TmMnCo$_{2}$Si$_{2}$ (Pmn2$_{1}$) by r²SCAN → V/N 14.4 A^3/atom
Sr$_{2}$CaWO$_{6}$ (P2$_{1}$/c) by HSE06 → V/N 13.8 A^3/atom [experimental value: volume 13.84 Å³/atom (293 K, diffraction)]
Na$_{2}$Ta$_{4}$W$_{5}$H$_{10}$ (I4/mmm) by r²SCAN → V/N 11.2 A^3/atom
Rb$_{9}$Rh$_{2}$O$_{9}$ (C2/m) by r²SCAN → V/N 21.1 A^3/atom
U$_{2}$Co$_{2}$In (P4/mbm) by r²SCAN → V/N 18.8 A^3/atom
CsMgPtF$_{5}$ (Imma) by r²SCAN → V/N 16.4 A^3/atom
CaMgBiI (P-3m1) by r2SCAN+rVV10 → V/N 34.1 A^3/atom
ZnAl2Se4 (I-4) by r²SCAN → V/N 24.2 A^3/atom [experimental value: volume 23.58 Å³/atom (diffraction)]